Computed values

Crystal, Symmetry, System, Theory, Result, expt.
orthorhombic AuGa, #65, -, PET-OMat-S (machine-learned potential), volume 19.1 Å³/atom, AuGa (Pnma): volume = 17.14 Å³/atom (diffraction)
monoclinic PdCrO2, #12, "[010] axis strained by +3%, remaining dimensions unchanged", revPBE, density of states within about 0.4 eV of the Fermi level 0.262 states/eV per atom; largest spin moment on one atom 2.598 μB, "unstrained PdCrO2 (delafossite, R-3m): ordered moment = 2.2 μB (single crystal, for Cr, 2 K, single-crystal neutron diffraction)"
hexagonal SiO2, #180, "[1-100] axis strained by +1.5%, remaining dimensions unchanged", BKS (force field), "energy relative to the unstrained cell 2.299 meV/atom; uniaxial stress, positive in tension 3.554 GPa", -
B1 BeSe, -, -, GFN1-xTB (tight binding), volume 15.0 Å³/atom, -